Simulation summary

Compound; Space group; System; Theory; Remark; Result; observed
MoGeSi; P4/nmm; (101) surface, 12.4 Å film; vdW-DF3-opt2; -; work function 5.05 eV; -
(010)-oriented MnFe3PtNi3 surface; No. 44; 9.0 Å film; r2SCAN; -; "density of states within about 0.2 eV of the Fermi level 0.652 states/eV per atom; spin polarisation near the Fermi level -50.73 %; largest spin moment on one atom 4.239 μB"; -
Fe5Al; C2/m; -; r2SCAN; -; "density of states within about 0.4 eV of the Fermi level 0.563 states/eV per atom; spin polarisation near the Fermi level -36.53 %; largest spin moment on one atom 2.761 μB"; -
(11-20)-oriented Sr2CN2F2 surface; No. 164; 10.0 Å film; HISS; -; ionization potential 5.04 eV; -
(11-20)-oriented YCu3P2 surface; No. 164; 3.9 Å film; HSE06; -; theoretical smallest direct gap 1.269 eV; -
4H-Ag; P63/mmc; (11-20) surface, 7.2 Å film; HSE03; -; theoretical band gap 0.00 eV; bulk Ag (Fm-3m): band gap = 0 eV (a metal, no gap)
Fe5NiAl6; Cmmm; (010) surface, 12.1 Å film; r2SCAN; -; theoretical band gap 0.00 eV; -
Mg4ZrNb3N8; No. 166; point defect W_Nb, 1 in 6; r2SCAN; -; "lattice constant a 6.161 Å; lattice constant c 15.47 Å; mean distance from the doped site to its 6 nearest neighbours 2.151 Å; change in volume per atom -0.722 %"; -
MgZrSi2O7; No. 5; neutral point defect Cu_i, 33-atom cell; r2SCAN; -; "net spin moment of the cell 1 μB; largest spin moment on one atom 0.633 μB"; -
CoCuPt2NiAl5; Amm2; -; HSE12; -; theoretical band gap 0.00 eV; -
Hf2SSe3; No. 11; nanosheet, 1 layer; rVV10; -; hole mass (harmonic mean over directions) 0.194 m_e; -
Pd8AgZn2; C2/m; (100) surface, 19.6 Å film; HSE06; doubtful: it includes the strain energy of another functional's geometry; surface energy 1.53 J/m²; -
SrPtO3; Cmcm; neutral H interstitial, 30-atom cell, from the pure elements; PBEsol+D3(BJ)-ATM; -; defect formation energy 0.57 eV; -
SrPt2B; No. 153; point defect Ga_B, 1 in 9; r2SCAN+SOC; doubtful: it includes the strain energy of another functional's geometry; substitution energy -0.34 eV; -
Ir2Rh; No. 123; -; HSE06; doubtful: it includes the strain energy of another functional's geometry; energy of formation -0.01 eV per atom; -
In3AlN3As; No. 156; point defect S_As, 1 in 4; AM05; -; density of states within about 0.4 eV of the Fermi level 0.054 states/eV per atom; -